ordered CuAl0.5Ga0.5O2 in R-3m, rhombohedral was studied in HSE12s, where its volume equals 10.3 Å³/atom.
Within HSE06, CrTe2 in Pnnm (-0.5% biaxial strain in the (001) plane) (remark: not the ground state) is found to have a largest spin moment on one atom of 3.035 μB.
AlPd7 in P-1, triclinic was studied in r²SCAN, where its volume equals 14.7 Å³/atom.
Within PBEsol, Cr3Te4 in R-3 is found to have a bulk modulus of 52 GPa. As measured, Cr3Te4 (C2/m) has a bulk modulus of 43 GPa (powder, synchrotron XRD in diamond anvil cell to 30 GPa).
Within HSE06@PBE, LaLuO3 in P3m1, trigonal is found to have a calculated band gap of 5.97 eV. In the lab, LaLuO3 (Pnma) shows an optical gap of 5.6 eV (at an unstated temperature, on a single crystal).
ordered MoSe0.5Te0.25S1.25 in Cm, monoclinic was studied in r²SCAN+rVV10, where its formation energy equals -0.74 eV/atom.
Within HSE06, AlCuY2 in P4/mmm, tetragonal (remark: doubtful: it includes the strain energy of another functional's geometry) is found to have a formation energy of -0.38 eV/atom.
InVO4 in Cmcm (at 15 GPa) was studied in PBEsol, where its volume equals 10.7 Å³/atom. In experiments on InVO4 (Cmcm) at ambient pressure, the volume is 13.53 Å³/atom (diffraction).
Within v2-sregTM, Al2Cu4NiTi in Pmmm, orthorhombic is found to have a calculated band gap of 0.00 eV.
Within PBEsol, Cu3V in P6_3/mmc, hexagonal (remark: not the ground state) is found to have a density of states within about 0.2 eV of the Fermi level of 0.876 states/eV per atom, a spin polarisation near the Fermi level of 0.23 %, a shear modulus (Hill average) of 61.30 GPa, a Young's modulus (Hill average) of 163.5 GPa, an elastic constant C11 of 242.7 GPa and an elastic constant C12 of 152.3 GPa.
Within r²SCAN+D3(BJ), dry ice (CO2) (pressurized to 0.5 GPa) is found to have a mean electron effective mass of 0.71 m_e.
Cu3MoNi3Ru in Amm2, orthorhombic was studied in r²SCAN, where its net magnetic moment equals 0.29 μB/atom.
Within PBEsol, Al6MoRu2 in Fmmm, orthorhombic (biaxial ε∥ = +1%, (001) plane) is found to have a density of states within about 0.2 eV of the Fermi level of 0.709 states/eV per atom, an energy relative to the unstrained cell of 2.566 meV/atom and a mean in-plane stress, positive in tension of 2.679 GPa.
Within r²SCAN, CdCeCu in P-62m, hexagonal is found to have a density of states within about 0.2 eV of the Fermi level of 1.860 states/eV per atom, a spin polarisation near the Fermi level of 56.16 % and a largest spin moment on one atom of 0.820 μB.
Within v2-sregTM, Te2V in Pnnm, orthorhombic (remark: not the ground state) is found to have a net magnetic moment of 0.00 μB/atom.
CrPPt6 in P4/mmm, tetragonal was studied in PBEsol, where its net magnetic moment equals 0.48 μB/atom.